{"formula": "Hf2Sn", "sg": "I4/mcm", "xc": "r²SCAN", "incompressibility [GPa]": 122}
{"formula": "Cu2HgSiTe4", "sg": "P-42m", "xc": "r2SCAN+rVV10", "incompressibility [GPa]": 56}
{"formula": "Sc17HfB36", "sg": "R-3m", "xc": "r²SCAN", "incompressibility [GPa]": 200}
{"formula": "TaFeSi", "sg": "Pnma", "case": "spin polarization neglected", "xc": "r²SCAN", "incompressibility [GPa]": 251}
{"formula": "Au2Al", "sg": "Pnma", "xc": "r²SCAN", "incompressibility [GPa]": 137}
{"formula": "In2SnSe4", "sg": "C2/m", "xc": "r2SCAN+rVV10", "incompressibility [GPa]": 46}
{"formula": "TiNiRh2", "sg": "P4/mmm", "xc": "r²SCAN", "incompressibility [GPa]": 230}
{"formula": "RaLaAuS3", "sg": "Cmcm", "xc": "r2SCAN+rVV10", "incompressibility [GPa]": 54}
{"formula": "Ti2ZnAl", "sg": "P4/mmm", "xc": "PBEsol", "incompressibility [GPa]": 122}
{"formula": "NaInSi2O6", "sg": "C2/c", "xc": "r²SCAN", "incompressibility [GPa]": 110, "observed": "bulk modulus 109 GPa (single crystal, single-crystal X-ray diffraction in a diamond anvil cell to 7.83 GPa)"}
{"formula": "HfTiN2", "sg": "R-3m", "xc": "r²SCAN", "incompressibility [GPa]": 274}
{"formula": "CaCe2PN5", "sg": "I4/mcm", "xc": "r²SCAN", "incompressibility [GPa]": 159}